Calculated properties

Pt$_3$CuAl$_4$ [Pmmm, orthorhombic] | HSE06 | N(E) within ~0.2 eV of E$_F$ 0.207 states/eV per atom
CoAu3Ta4 [P-3m1] | PBEsol+DMFT | largest long-lived d-shell local moment in the paramagnetic state 0.149 μB | max. d-shell μ$_{inst}$ 1.442 μB | m*/m$_{band}$ 1.053
Ag$_5$Cu$_3$ [P2/m, monoclinic], +1.6% (001) biaxial strain | EAM (force field) | strain energy E$_s$ 2.662 meV/atom | avg. in-plane stress (+ = tension) 1.639 GPa
IrAgS$_4$ [P2/m, monoclinic] | r²SCAN | mass density 6.281 g/cc | avg. NN distance r$_{NN}$ 2.290 Å | length of lattice vector a 4.528 Å | b lattice parameter 3.586 Å | c-axis length 6.986 Å | angle β between the conventional lattice vectors a and c 93.30 deg
TiMo$_7$ [Cmmm, orthorhombic], -3% (100) biaxial strain | SevenNet-l3i5 (machine-learned potential) | V/N 16 Å^3/atom
La$_2$NiCuGe$_2$ [P$\bar{6}$m2, hexagonal] | MACE-MPA-0 (machine-learned potential) | bulk modulus B 66 GPa
Au$_2$AgIn$_2$Sn [R3m, rhombohedral] | HSE06 | N(E) within ~0.2 eV of E$_F$ 0.314 states/eV per atom
C$_{10}$H$_4$Br$_4$N$_2$ [Cc, monoclinic] | r²SCAN+D3(BJ) | V/N 15 Å^3/atom; vs lab value: volume = 15.21 Å³/atom (110 K, diffraction)
Cd3MgS2Se2 [Cmmm], -0.5% uniaxial strain along [010] | LDA | V/N 20 Å^3/atom
Fe$_3$Ge$_2$ [R$\bar{3}$m, rhombohedral], moments aligned in the same direction | LDA | V/N 13 Å^3/atom
LaHgGa [P6$_3$/mmc, hexagonal] | PBEsol (remark: without LO-TO splitting) | ω$_{max}$(Γ) 171 cm⁻¹
Ga4Al3P6As [R3m] | r²SCAN | V/N 21 Å^3/atom
Co$_5$PbGe [P4/mmm, tetragonal] | PBEsol | net magnetic moment μ 0.7 μB per atom
ordered Ta$_{1.5}$Nb$_{0.5}$Mo [P4/mmm, tetragonal] | PBEsol | V/N 17 Å^3/atom
NaBaOH [P4/nmm, tetragonal] | DSH | calculated electronic band gap 4.2 eV
BaSr$_2$AlO$_4$F [I4/mcm, tetragonal], -1.6% (110) biaxial strain | PBEsol | V/N 14 Å^3/atom